Computed values

Crystal & Symmetry & Theory & Result & expt. \\
\hline
Al2GeSe & I-42d & DFT-HSE06 & calculated minimum direct energy gap 2.00 eV & - \\
HgTeO3 & P-1 & r²SCANh & calculated minimum direct energy gap 3.68 eV; calculated density 7.90 g/cm3; decomposition energy ΔEd (compound minus competing phases) 15 meV/atom & HgTeO3 (phase not stated): density 7.66 g/cm³ \\
Sc2(CN2)3 & R-3c & DFT-HSE06 & calculated minimum direct energy gap 4.75 eV; calculated density 2.34 g/cm3; decomposition energy ΔEd (compound minus competing phases) -26 meV/atom & - \\
MgPtO3 & R3c & DFT-HSE06 & calculated minimum direct energy gap 2.82 eV & - \\
Cu8Ga7IrO16 & P1 & DFT-HSE06 & calculated minimum direct energy gap 0.74 eV & - \\
KNaMg3O4 & P-1 & DFT-HSE06 & calculated minimum direct energy gap 4.32 eV & - \\
KLaTe4 & P4/nbm & DFT-HSE06 & calculated minimum direct energy gap 1.85 eV; calculated band gap with SOC 0.94 eV & - \\
Mg4Ti5MoO16 & P1 & DFT-HSE06 & calculated minimum direct energy gap 2.21 eV & - \\
InSb2S4I & C2/m & HSE06+D3 & calculated minimum direct energy gap 1.48 eV; calculated band gap with SOC 1.07 eV; calculated density 5.43 g/cm3; decomposition energy ΔEd (compound minus competing phases) 28 meV/atom & - \\
CaMnSi2O6 & C2/c & r²SCAN+U & calculated minimum direct energy gap 3.91 eV & - \\
γ-TeO2 & P2_12_12_1 & DFT-HSE06 & calculated minimum direct energy gap 4.47 eV & TeO2 (alpha-TeO2 (paratellurite), P41212): smallest direct gap 3.79 eV (powder, diffuse reflectance spectroscopy) \\
CdAl4Sb4S & R3m & DFT-HSE06 & calculated minimum direct energy gap 1.35 eV; calculated density 4.29 g/cm3; decomposition energy ΔEd (compound minus competing phases) 7 meV/atom & - \\
CuMgInTe3 & C222 & DFT-HSE06 & calculated minimum direct energy gap 1.35 eV; calculated band gap with SOC 1.12 eV & - \\
Sr6MgHf(BO3)6 & R-3 & DFT-HSE06 & calculated minimum direct energy gap 6.77 eV; calculated band gap with SOC 6.64 eV & - \\
zinc-blende GaSb & F-43m & r²SCAN+rVV10 & calculated minimum direct energy gap 0.48 eV & band gap 0.73 eV (zincblende, 300 K) \\
Zn3BeSe4 & I-42m & DFT-HSE06 & calculated minimum direct energy gap 3.04 eV & - \\
Sr2CoSi2O7 & P-42_1m & r²SCANh & calculated minimum direct energy gap 3.87 eV; calculated band gap with SOC 3.79 eV; calculated density 4.04 g/cm3; decomposition energy ΔEd (compound minus competing phases) -15 meV/atom & - \\
CaLaFeMoO6 & Pc & r²SCANh & calculated minimum direct energy gap 0.89 eV; calculated density 5.90 g/cm3; decomposition energy ΔEd (compound minus competing phases) 22 meV/atom & - \\
Ba2Sc2O5 & Pbam & DFT-HSE06 & calculated minimum direct energy gap 4.33 eV & - \\
NaCaVO4 & Cmcm & DFT-HSE06 & calculated minimum direct energy gap 5.34 eV & - \\
ScGaO3 & Pm-3m & DFT-HSE06 & calculated minimum direct energy gap 3.54 eV & - \\
Ag6SiO4(SO4) & I4_1/amd & DFT-HSE06 & calculated minimum direct energy gap 0.91 eV; calculated band gap with SOC 0.90 eV & - \\
AgScS2 & R3m & HSE06+D3 & calculated minimum direct energy gap 2.94 eV; calculated density 4.51 g/cm3; decomposition energy ΔEd (compound minus competing phases) 21 meV/atom & - \\
Cu2InGaS4 & I-42m & DFT-HSE06 & calculated minimum direct energy gap 1.45 eV; calculated band gap with SOC 1.44 eV; calculated density 4.53 g/cm3; decomposition energy ΔEd (compound minus competing phases) 4 meV/atom & - \\